DFT results

Calculations on Nb2InC MAX phase in P63/mmc with PBEsol yield a bulk resistivity at room temperature of 20.9 μΩ·cm.

With GFN1-xTB (tight binding), we obtain for cubic AlB3N4 in P-43m a calculated direct band gap of 5.229 eV.

With PBEsol, we obtain for tetragonal K2HgO2 in I4/mmm an average volume per atom of 20.8 Å³ per atom. Experiment gives K2HgO2 (I4/mmm) a volume of 21.42 Å³/atom (diffraction).

Calculations on rhombohedral ordered Mg0.5Zn0.5O in R3m (+1.5% uniaxial strain along [11-20]) with PBE+D3 yield an average volume per atom of 12.3 Å³ per atom.